Simulation summary

compound & symmetry & case & method & result & experimental value \\
\hline
SrRu$_2$As$_2$ & I4/mmm & uniaxial strain ε = -3% along [100] & PBEsol & c 11.22 Å; calculated density 7.683 g/cm3; average nearest-neighbor distance 2.572 Å; d$_{min}$(Ru–first shell) 2.389 Å; maximum first-shell bond length around ruthenium 2.417 Å; ⟨ε$_⊥$⟩ 1.435 % & unstrained SrRu2As2 (ThCr2Si2-type tetragonal, I4/mmm): a = 4.171, c = 11.184 Å (powder XRD) \\
Mg2AsI & P3m1 & -1.5% biaxial strain in the (10-10) plane & PBEsol & c 7.072 Å; calculated density 4.030 g/cm3; average nearest-neighbor distance 2.668 Å; d$_{min}$(I–first shell) 2.795 Å; maximum first-shell bond length around iodine 3.069 Å; out-of-plane strain normal to (10$\bar{1}$0) 0.858 % & - \\
anatase (TiO$_2$) & - & (100)-plane biaxial strain: -1.5% & r²SCAN & c 9.440 Å; calculated density 3.947 g/cm3; average nearest-neighbor distance 1.919 Å; d$_{min}$(Ti–first shell) 1.906 Å; maximum first-shell bond length around titanium 2.002 Å; out-of-plane strain normal to (100) 1.270 % & unstrained TiO2 (anatase, I41/amd): a = 3.784, c = 9.507 Å, density 3.894 g/cm³ (298 K) \\
LaLuAl2O6 & I-42m & +2.4% biaxial strain in the (100) plane & PBEsol & c 7.697 Å; calculated density 7.227 g/cm3; average nearest-neighbor distance 2.005 Å; d$_{min}$(O–first shell) 1.898 Å; maximum first-shell bond length around oxygen 1.928 Å; out-of-plane strain normal to (100) -1.568 % & - \\
VTaC2 & I41/amd & +2% uniaxial strain along [100] & PBEsol & c 8.552 Å; calculated density 10.49 g/cm3; average nearest-neighbor distance 2.111 Å; d$_{min}$(Ta–first shell) 2.153 Å; maximum first-shell bond length around tantalum 2.202 Å; ⟨ε$_⊥$⟩ -0.298 % & - \\
B$_3$P$_2$As & I$\bar{4}$m2 & uniaxial strain ε = -1% along [100] & r²SCAN & c 13.89 Å; calculated density 3.840 g/cm3; average nearest-neighbor distance 1.979 Å; d$_{min}$(As–first shell) 2.035 Å; maximum first-shell bond length around arsenic 2.043 Å; ⟨ε$_⊥$⟩ 0.112 % & - \\
TiSiO$_4$ & I4$_1$md & (100)-plane biaxial strain: -1.5% & PBE & c 5.660 Å; calculated density 4.240 g/cm3; average nearest-neighbor distance 1.791 Å; d$_{min}$(O–first shell) 1.731 Å; maximum first-shell bond length around oxygen 1.969 Å; out-of-plane strain normal to (100) 0.698 % & - \\
SnSi4C5 & R3m & -1.2% biaxial strain in the (10-10) plane & LDA & c 38.52 Å; calculated density 4.383 g/cm3; average nearest-neighbor distance 1.877 Å; d$_{min}$(C–first shell) 1.820 Å; maximum first-shell bond length around carbon 2.030 Å; out-of-plane strain normal to (10$\bar{1}$0) 0.503 % & - \\